Computed values

In experiments on InTaO4 (P2/c), the volume is 11.98 Å³/atom (diffraction). With DFT-r2SCAN, we obtain for InTaO4 (Cmmm) a mean atomic volume of 12.4 Å^3/atom. With PBE+D3(BJ), we obtain for Zr2TiMoSe8 (P2/m) (-1.5% uniaxial strain along [010]) a longest Se–neighbour distance in the first coordination sphere of 2.670 Å and an average strain perpendicular to the loading direction of 0.345 %. Calculations on TiNbO4 (P-4m2) with SevenNet-l3i5 (machine-learned potential) yield an elastic stiffness coefficient c11 of 275.1 GPa, an elastic stiffness coefficient c12 of 232.7 GPa, an elastic stiffness coefficient c13 of 70.04 GPa, an elastic stiffness coefficient c33 of 190.7 GPa and an elastic stiffness coefficient c44 of -360.0 GPa. With WC, we obtain for Mg3Cd3S4Se2 (Cm) a heat of formation of -1.06 eV/atom. In the lab, NiSi2 (Fm-3m) shows a volume of 13.17 Å³/atom (diffraction). With RPBE, we obtain for NiSi2 (Fm-3m) a mean atomic volume of 13.7 Å^3/atom. In experiments on SnO2 (P42/mnm), the volume is 11.92 Å³/atom (diffraction). With DFT-PBEsol, we obtain for anatase-type tin dioxide a mean atomic volume of 13.7 Å^3/atom. Calculations on Ge2HfZrO6 (P4mm) with DFT-PBE yield a hole conductivity effective mass (directional harmonic mean) of 0.743 mₑ. With CHGNet 0.3.0+D3(BJ) (machine-learned potential), we obtain for PbSiP2 (P3m1) (at 2 GPa) (remark: doubtful: it relaxed to a cell whose proportions differ from the given one's by over 8%; without LO-TO splitting) a top zone-centre optical mode of 435 cm-1.